First-principles data

| compound | symmetry | system | method | remark | result | measured |
|---|---|---|---|---|---|---|
| Mg$_3$GaN | #221 | - | DFT (PBEsol) | - | E$_{form}$ -0.44 eV per atom | - |
| Li$_3$Cu$_2$ | #69 | - | HSEsol | - | N(E) within ~0.4 eV of E$_F$ 0.291 states/eV per atom | - |
| TaAgPtPd | #119 | - | optPBE-vdW | - | volume per atom 16.3 Å³/atom | - |
| PbZnSeTe | #156 | - | PBEsol0+SOC | - | volume per atom 31.8 Å³/atom | - |
| RbHCl$_2$ | #140 | - | r2SCAN-L | - | conduction-band effective mass 0.44 m_0 | - |
| Co$_2$GaAl | #123 | - | SG4 | - | volume per atom 11.4 Å³/atom | - |
| Sr$_3$CaO$_4$ | #65 | - | B3LYP | - | computed band gap E$_g$ 5.18 eV | - |
| SiGe3S4Se4 | P1 | - | PET-OMAD-S+D3(BJ) (machine-learned potential) | - | volume per atom 22.9 Å³/atom | - |
| Ga$_3$AlPAs$_3$ | #156 | -2% (0001) biaxial strain | GFN1-xTB (tight binding) | - | lowest optical phonon frequency at Γ (imaginary shown as negative) 39.42 cm⁻¹ | - |
| AlCu | #191 | uniaxially strained by +1.2% along [1$\bar{1}$00] | DFT (LDA) | - | N(E) within ~0.2 eV of E$_F$ 0.295 states/eV per atom; E$_{strain}$ 0.907 meV per atom; σ (uniaxial, tension positive) 1.862 GPa | - |
| GaS | #160 | - | revPBE0 | - | computed band gap E$_g$ 3.04 eV | GaS (3-layer polytype, R3m): band gap = 2.53 eV (nanostructure, optical) |
| HgCd$_3$S$_2$Se$_2$ | #25 | cell parameters taken from HgMg$_3$S$_2$Se$_2$ | GW (G0W0 from r2SCAN) | - | computed band gap E$_g$ 1.27 eV | - |
| Mg$_2$SSe | #166 | - | hybrid DFT (HSE06) | - | computed minimum direct band gap 3.703 eV | - |
| BeZnS$_2$ | #31 | - | DFT (PBEsol) | without LO-TO splitting | highest phonon wavenumber at q = 0 (without LO–TO splitting) 588 cm⁻¹ | - |
| LuSbO$_4$ | #88 | - | r2SCAN+D3(BJ)-ATM | - | conduction-band effective mass 0.37 m_0 | - |
| InBF$_4$ | #121 | - | DFT (PBEsol) | - | lowest optical phonon frequency at Γ (imaginary shown as negative) 30.63 cm⁻¹ | - |
| SrYGa4 | I-4m2 | - | DFT (r2SCAN) | - | volume per atom 22.8 Å³/atom | - |
| BaInBi | #156 | - | PET-MAD-S 1.6 (machine-learned potential) | - | K$_0$ 32 GPa | - |
| CoFe7 | Fm-3m | - | DFT (PBEsol) | doubtful | volume per atom 10.0 Å³/atom | - |
| NaCuC$_2$ | #123 | +2% (110) biaxial strain | MGGAC | - | computed minimum direct band gap 1.312 eV | - |
| Cu$_4$Sn | #87 | - | hybrid DFT (HSE06) | - | computed band gap E$_g$ 0.00 eV | - |
| Sr$_4$N$_2$HCl | #166 | - | r2SCAN+D3(BJ)-ATM | - | E$_{form}$ -1.28 eV per atom | - |
| PtNi$_3$ | #166 | shear strain of +3% between the [1$\bar{1}$00] and [0001] directions | HISS | doubtful: the cell isn't fully relaxed | N(E) within ~0.2 eV of E$_F$ 0.171 states/eV per atom; spin polarization P close to the Fermi level 37.55 %; maximum local spin moment 1.219 Bohr magnetons; E$_{strain}$ -11.59 meV per atom; shear component of the stress tensor 0.249 GPa | - |
| Ti$_2$VSi$_3$ | #38 | -0.8% (100) biaxial strain | PET-OMat-S (machine-learned potential) | without LO-TO splitting | highest phonon wavenumber at q = 0 (without LO–TO splitting) 392 cm⁻¹ | - |